Computed values

| Compound | Symmetry | System | experiment | Method | Remark | Result |
|---|---|---|---|---|---|---|
| HfPd9Ga2 | P4/mmm | - | - | HSE06 | - | energy of formation -0.78 eV/atom |
| CoFCl | P21/m | spins 90° spiral | - | LDA+U | - | net moment 0.00 μB/atom |
| VNi | Pm-3m | - | - | PBEsol | without LO-TO splitting | top optical phonon 168 cm-1 |
| Dy2O3 | P-3m1 | on the lattice of Pm2O3 | unstrained Dy2O3 (Ia-3): band gap 4.9 eV (optical edge) | LDA | - | calculated band gap 0.00 eV |
| Ca2IrZnO6 | C2/m | - | - | PET-OMat-S (machine-learned potential) | - | volume 12.1 Å³/atom |
| NbW2MoS8 | P3m1 | - | - | optB86b-vdW | - | density of states within about 0.4 eV of the Fermi level 0.204 states/eV per atom |
| Cu2AlGaTe4 | Pc | - | - | HSE06 | - | energy of formation -0.47 eV/atom |
| ZnFe3S4 | P-43m | - | - | r2SCAN | not the ground state; doubtful; without LO-TO splitting | top optical phonon 362 cm-1 |